Computed values

With MACE-MPA-0 (machine-learned potential), we obtain for Cd₅S₄Se in R3m an atomic volume of 27.1 Å^3/atom.
Calculations on CdZnSSe in Pmm2 (at 1 GPa) with PBE+D3(BJ) yield an electron band mass of 0.11 m_0.
With GGA-PBEsol, we obtain for CuZn3Sn2 in Pmm2 a lattice parameter along the a axis of 2.902 Å, a b-axis length of 6.255 Å, a lattice constant c of 6.160 Å, a ρ of 7.381 g/cc, an average nearest-neighbor distance of 2.575 Å and a smallest first-neighbour distance of copper of 2.430 Å.
Calculations on Cr₂WMoN₄ in Pmm2 ((001)-plane biaxial strain: +1.5%) with GGA-PBE yield a calculated bandgap energy of 0.00 eV.
With GGA-PBE, we obtain for Ag₂PdSn in Pm a ΔHf of -0.17 eV/atom.
With GGA-PBE, we obtain for Na3Li3As2 in P3m1 a lattice parameter along the a axis of 4.798 Å, a lattice constant c of 8.466 Å, a ρ of 2.357 g/cc and an average nearest-neighbor distance of 2.771 Å.
With GGA-PBEsol, we obtain for Ni₃Zn₃GaAs in Amm2 an electronic DOS in a window of about ±0.2 eV centered on the Fermi energy of 0.440 states/eV per atom.
With LDA, we obtain for HgI in F-43m (remark: doubtful: it includes the strain energy of another functional's geometry) a ΔE (vs. I4/mmm phase) of 354.4 meV per atom.
Calculations on HfTaMoC₃ in P3m1 (+4.5% shear deformation between [1-100] and [11-20]) with GGA-PBEsol yield an electronic DOS in a window of about ±0.2 eV centered on the Fermi energy of 0.390 states/eV per atom, an E_strain of 14.24 meV per atom and a τ of 9.174 GPa.
With LDA, we obtain for AgSb2AlS5 in P3m1 a ΔHf of -0.47 eV/atom.
Calculations on β-quartz SiO₂ with LDA (remark: doubtful: it includes the strain energy of another functional's geometry) yield a ΔE (vs. Pccn phase) of -2.57 meV per atom.
When Mg2Ni (P6222) is measured, the volume is 17.25 Å³/atom (diffraction). Calculations on hexagonal Mg₂Ni with GGA-PBEsol yield an atomic volume of 16.6 Å^3/atom.
Calculations on MnCl₂ in C2/m ((001)-plane biaxial strain: -3.6%) with rVV10 yield a net spin moment of 0.00 μB per atom.
Experimentally, unstrained ZnS (sphalerite, F-43m) has a band gap of 3.54 eV (298 K). With r²SCAN, we obtain for zinc-blende ZnS in F-43m (+1% biaxial strain in the (001) plane, other dimensions held) a calculated bandgap energy of 2.63 eV.
With r²SCAN, we obtain for FeNiBP in Pm (at 8 GPa) an electronic DOS in a window of about ±0.2 eV centered on the Fermi energy of 0.474 states/eV per atom.
With r²SCAN, we obtain for In₈P₃As₅ in Pm ((001)-plane biaxial strain: +2%) an E_strain of 8.423 meV per atom and an average of the two in-plane principal stresses (tension taken as positive) of 2.398 GPa.